Calculated properties

trigonal W2STe3 [P-3m1] / B1WC / calculated direct gap Eg,dir: 1.729 eV
orthorhombic KZrF5 [Immm] / DFT-PBEsol / calculated direct gap Eg,dir: 6.141 eV
β-PbO, (100) in-plane biaxial strain of -1% / hybrid DFT (HSE06) / calculated direct gap Eg,dir: 3.252 eV; vs measured: unstrained PbO (P4/nmm): smallest direct gap = 2.84 eV (300 K, optical absorption)
Cs2AgBr [P4/mmm], on the lattice of Cs2AgI / RS-DDH / calculated direct gap Eg,dir: 2.490 eV